DFT results

* Mn₂CoSn₃ in Cmmm, No. 65: DFT-HSE06 cell volume per atom 21.0 Å3/atom
* AlPO₄ in P2₁, No. 4, (001)-plane biaxial strain: -2.4%: SOGGA cell volume per atom 15.1 Å3/atom; vs experiment: unstrained AlPO4 (P3221): volume 12.88 Å³/atom (298 K, diffraction)
* Pb₂NH in P-3m1, No. 164: rVV10 cell volume per atom 18.4 Å3/atom
* SrCa₂Mg₆N₆ in P-31m, No. 162: WC cell volume per atom 13.7 Å3/atom